Simulation summary

We ran PET-OMat-S (machine-learned potential) on orthorhombic Ru3Co2Rh3 (Pmm2) and found that its atomic volume is 13 A^3/atom.
When hexagonal W2N3 (P6_3/mmc) (at 4.5 GPa) is calculated with HSE06+D3(BJ), the atomic volume is 10 A^3/atom.
We ran r²SCAN on tetragonal Cr2Rh3 (I4/mmm) and found that its atomic volume is 13 A^3/atom.
We ran PET-OMAD-S (machine-learned potential) on orthorhombic YZn2Al (Cmcm) and found that its atomic volume is 18 A^3/atom.
We ran LDA on orthorhombic NaIn2Br3 (Immm) and found that its atomic volume is 30 A^3/atom.
We ran r2SCAN+rVV10 on trigonal As2WTe3 (P-3m1) and found that its atomic volume is 25 A^3/atom.
When orthorhombic Rh6CoPt (Cmmm) is calculated with MACE-MPA-0 (machine-learned potential), the atomic volume is 14 A^3/atom.
When tetragonal SrZnBiF (P4/nmm) (+0.5% isotropic strain within the (001) plane) is calculated with Hartree-Fock, the atomic volume is 25 A^3/atom.
We ran MACE-MPA-0 (machine-learned potential) on In2BiO5 (C2/c) and found that its atomic volume is 15 A^3/atom.
When trigonal TaTi4S7Se3 (P3m1) is calculated with rev-vdW-DF2, the atomic volume is 20 A^3/atom.
We ran r²SCAN on tetragonal CsAuSe2 (P4/mbm) (at 1.5 GPa) and found that its atomic volume is 31 A^3/atom.
We ran HSE06+D3 on monoclinic Ge2H8NO2P (P2_1/c) and found that its atomic volume is 12 A^3/atom.
We ran PET-OMAD-S+D3(BJ) (machine-learned potential) on SbN9 (R-3) (at 0.5 GPa) and found that its atomic volume is 13 A^3/atom.
We ran LAK on hexagonal CrS (P6_3/mmc) (remark: not the ground state) and found that its atomic volume is 17 A^3/atom. Experimentally, CrS (P63/mmc) has a volume of 14.81 Å³/atom (diffraction).
When tetragonal CdCu2I4 (I-42m) is calculated with r²SCAN, the atomic volume is 33 A^3/atom.
When cubic Fe6PtPd (Fm-3m) is calculated with GGA-PBEsol, the atomic volume is 12 A^3/atom.